Calculated properties

At the r²SCAN level, a freestanding sheet of platinum diselenide shows an ionization potential of 5.95 eV.
At the rigid-ion Morse (force field) level, Mg3O4Zn (P4/mmm) ([001] axis strained uniaxially by -2.4%) shows a volume of 9.3 Å³ per atom.
According to PBE, HgS2Zn (Cm) has a computed band gap of 0.44 eV.
At the PBE level, C7Si6Sn (R3m) ([11-20] axis strained uniaxially by -1.5%) shows a mean electron effective mass of 0.43 electron masses.
According to LDA, As2Ga8P3Sb3 (Pm) (+1.2% (100) biaxial strain) has an energy relative to the unstrained cell of 3.153 meV/atom and a mean in-plane stress, positive in tension of 1.739 GPa.
At the PBE level, MgHfSi2O7 (C2) (+1.2% biaxial strain in the (010) plane) shows an energy relative to the unstrained cell of 2.477 meV/atom and a mean in-plane stress, positive in tension of 2.805 GPa.
According to rVV10, Bi2GeSe2Te2 (R-3m) has a density of states within about 0.2 eV of the Fermi level of 0.113 states/eV per atom.
According to MACE-MPA-0 (machine-learned potential), zinc orthotellurate (R3) (remark: without LO-TO splitting) has a highest zone-center phonon frequency of 647 cm⁻¹.
At the HSE06@PBE level, hafnium oxide (C2/m) (-0.8% (100) biaxial strain) shows a computed smallest direct gap of 7.184 eV. When unstrained HfO2 (monoclinic, P21/c) is measured, the smallest direct gap is 5.61 eV (powder, 300 K, diffuse reflectance).
At the RPBE level, AsSSe2Tl3 (Cm) shows a computed smallest direct gap of 1.470 eV.
According to WC, AlBiO3 (P4mm) has an energy relative to the Pm-3m structure of -38.42 meV/atom.
At the PBE level, Cl6Cs2PbSn (P4/mmm) shows a volume of 36.7 Å³ per atom.
According to PBE, rock-salt ScN (Fm-3m) has a Poisson's ratio (Hill average) of 0.191, a longitudinal speed of sound in a polycrystal of 9.796 km/s, a transverse speed of sound in a polycrystal of 6.056 km/s and an elastic Debye temperature of 880.3 K. Experiment gives ScN (Fm-3m) a Debye temperature of 721 K.
According to PBEsol, CrN2Nb (Pmm2) ([001] axis strained uniaxially by -1.2%) has a lattice constant a of 2.739 Å, a lattice constant b of 2.816 Å, a lattice constant c of 4.780 Å, a density of 7.787 g/cm³, a mean distance to the nearest neighbour of 2.092 Å and a shortest distance from N to its first shell of neighbours of 2.065 Å.
According to LDA, YMg4In (F-43m) has a density of 3.579 g/cm³, a mean distance to the nearest neighbour of 3.075 Å, a lattice constant a of 8.235 Å and a mean distance from the Mg site to its 6 nearest neighbours of 2.912 Å.
At the PET-MAD-S 1.6 (machine-learned potential) level, MoN2Zr (P-6m2) (-1.5% (0001) biaxial strain) shows a volume of 10.8 Å³ per atom.
At the PBEsol level, SSeSn2 (P4/mmm) shows a bulk modulus of 58 GPa.
At the PBE level, a sheet of MnGa2S4 (+1.5% biaxial strain in its plane) shows a net magnetic moment of 0.63 μB per atom.
According to PBEsol, NiSi8Ti7 (Pm) has a volume of 14.2 Å³ per atom.
At the PBEsol level, C2SiTa (P63mc) (+0.75% (0001) biaxial strain) shows a volume of 12.3 Å³ per atom.
According to LDA, Si8TaTi2Zr (Pmm2) has a formation energy of -0.63 eV per atom.
At the rVV10 level, silver (C2/m) (-1.2% (001) biaxial strain) shows a volume of 18.0 Å³ per atom. As measured, unstrained Ag (Fm-3m) has a volume of 16.87 Å³/atom (diffraction).
According to PBE, C2Ge3Si5 (I-4m2) (+3% equibiaxial strain in (001), other strain components zero) has a computed band gap of 0.00 eV.
At the MACE-MPA-0 (machine-learned potential) level, Cu6Se8TaV (P-4m2) (+1% (001) biaxial strain) shows an energy relative to the unstrained cell of 1.063 meV/atom and a mean in-plane stress, positive in tension of 0.728 GPa.